CAM-B3LYP run on Na2H11PO8 [Pmn2_1], -1.5% axial strain in the [100] direction finished: theoretical minimum direct band gap = 10.44 eV
DFT (PBEsol) run on Ru3Ni7 [C2/m] finished: atomic volume = 11.3 Å^3/atom
r2SCAN meta-GGA run on Ba2LuScAu2Te6 [C2/m] (remark: doubtful: it includes the strain energy of another functional's geometry) finished: heat of formation = -1.34 eV/atom
DFT (PBEsol) run on D019 WCo3, +1.6% biaxial strain parallel to (10-10), zero out-of-plane strain finished: net magnetic moment μ = 0.21 Bohr magnetons per atom
r2SCAN meta-GGA run on IrCo6Pt5 [Cmmm] finished: density of electronic states g(E) within roughly 0.4 eV on either side of the Fermi level = 0.836 states/eV per atom, spin polarization near the Fermi level = -57.42 %, highest spin moment of any atom = 2.191 μB
DFT (PBEsol) run on Hf2VB6 [P6/mmm] finished: lowest zone-center optical phonon frequency (negative if imaginary) = 196.4 cm-1
r2SCAN+D3(BJ) run on alpha-N [Pa-3], at 0.5 GPa (remark: doubtful: the pseudopotential, basis or grid may have caused an error) finished: atomic volume = 18.1 Å^3/atom
r2SCAN meta-GGA run on In3GaBN5 [R3m] finished: ρ = 6.380 g/cm³, mean nearest-neighbour (NN) spacing = 1.927 Å, lattice constant a = 3.307 Å, unit cell dimension c = 40.80 Å, N-site bond distance averaged over the first neighbor shell = 2.040 Å
r2SCAN meta-GGA run on In5AlAs4Sb2 [P3m1] finished: atomic volume = 29.7 Å^3/atom
HSE06 hybrid DFT run on GaVO4 [Cmcm], -0.75% uniaxial strain along [100] finished: maximum first-shell O–neighbour separation r_max = 2.005 Å, mean lateral strain ε_lat = 0.286 %
r2SCAN meta-GGA run on RuInF6 [R-3m] (remark: not the ground state) finished: C44 = 5.65 GPa, highest spin moment of any atom = 1.781 μB, Hill-averaged Poisson ratio = 0.280, isotropic aggregate V_P = 2.322 km/s, transverse sound velocity v_t of the polycrystalline aggregate = 1.284 km/s, Debye temperature Θ_D from the average sound velocity = 171.8 K
PET-OMAD-S (machine-learned potential) run on Na2Sb2SeS3 [C2/m] finished: compression modulus = 37 GPa
HSE06 hybrid DFT run on Ru5Pt4 [I4/mmm] finished: density of electronic states g(E) within roughly 0.2 eV on either side of the Fermi level = 0.568 states/eV per atom
r2SCAN meta-GGA run on ZrTi6Sn4 [R-3m], +2% biaxial strain parallel to (0001), zero out-of-plane strain finished: mean nearest-neighbour (NN) spacing = 2.848 Å, minimum first-shell distance around Ti = 2.829 Å, maximum first-shell Ti–neighbour separation r_max = 3.157 Å
DFT (PBEsol) run on WPd7 [I4/mmm], pressurized to 1.5 GPa finished: density of electronic states g(E) within roughly 0.2 eV on either side of the Fermi level = 0.729 states/eV per atom
HSE06 hybrid DFT run on CrPt5 [Pm], +2.4% uniaxial strain along [010] finished: density of electronic states g(E) within roughly 0.4 eV on either side of the Fermi level = 0.602 states/eV per atom, highest spin moment of any atom = 3.477 μB, E_strain = 9.468 meV/atom, uniaxial stress σ (positive in tension) = 8.126 GPa
SevenNet-l3i5 (machine-learned potential) run on InGaBi2 [P-4m2] finished: C44 = 10.62 GPa, Hill-averaged Poisson ratio = 0.381, isotropic aggregate V_P = 2.730 km/s, transverse sound velocity v_t of the polycrystalline aggregate = 1.195 km/s, Debye temperature Θ_D from the average sound velocity = 121.1 K
r2SCAN meta-GGA run on ZrPdPb [F-43m], with the lattice vectors of TiPdPb finished: Hill-averaged Poisson ratio = 0.334, isotropic aggregate V_P = 4.844 km/s, transverse sound velocity v_t of the polycrystalline aggregate = 2.416 km/s, Debye temperature Θ_D from the average sound velocity = 294.8 K
TASK run on Ca3NiMnO6 [R-3c], (11-20)-plane biaxial strain: -1.2% (remark: not the ground state) finished: highest spin moment of any atom = 2.963 μB; vs experiment: unstrained Ca3NiMnO6 (R-3c): ordered moment = 2.2 μB (for Mn, neutron powder diffraction)
rVV10 run on hexaiodobenzene (C6I6), (001)-plane biaxial strain: -0.75% finished: m_e* = 0.58 m₀
HSE06 hybrid DFT run on Na3SbTe4 [I-43m] finished: theoretical minimum direct band gap = 0.199 eV
mTASK run on CsAgCdTe2 [I-4m2] finished: m_e* = 0.32 m₀
SG4 run on beta-Mn-type Mo3Al2C, +1.6% axial strain in the [111] direction finished: density of electronic states g(E) within roughly 0.4 eV on either side of the Fermi level = 0.678 states/eV per atom
HSE06 hybrid DFT run on Ag2CdSiS3Te [P1] finished: atomic volume = 24.7 Å^3/atom
DFT (PBEsol) run on Au3Ag4Co2In3 [P3m1] finished: net magnetic moment μ = 0.26 Bohr magnetons per atom
WC run on IrSbTe [Pmn2_1] (remark: doubtful: it includes the strain energy of another functional's geometry) finished: heat of formation = -0.42 eV/atom
rev-vdW-DF2 run on SeOCl2 [P2_1/m], pressurized to 1.5 GPa finished: median energy of optical excitations = 4.508 eV
HSE12s+SOC run on SrIrNi [Imma], +1.6% axial strain in the [100] direction finished: theoretical energy gap = 0.00 eV
MS1 run on CaLa2O4 [Fd-3m] finished: directionally averaged hole effective mass (harmonic mean) = 2.479 m₀
HSE06 hybrid DFT run on InPbTeF [P4/nmm] finished: theoretical energy gap = 0.00 eV
DFT (PBEsol) run on AuCu3 [Pmm2] finished: atomic volume = 13.0 Å^3/atom; vs experiment: AuCu3 (Pm-3m): volume = 13.08 Å³/atom (diffraction)
r2SCAN+D3(BJ) run on Ti3S4Te2 [P-3m1], (0001)-plane biaxial strain: -2.25% finished: lattice constant a = 3.431 Å, unit cell dimension c = 18.46 Å, ρ = 4.649 g/cm³, mean nearest-neighbour (NN) spacing = 2.477 Å, minimum first-shell distance around Ti = 2.370 Å, maximum first-shell Ti–neighbour separation r_max = 2.427 Å